Co1 Cu1 Ni1 in No. 44 by EAM (force field) => volume 11 Å³ per atom
kalsilite (KAlSiO4) in No. 173, -1% biaxial strain parallel to (11-20) by PET-OMAD-S (machine-learned potential) => volume 14 Å³ per atom; vs observed: unstrained KAlSiO4 (P63): volume 14.35 Å³/atom (diffraction)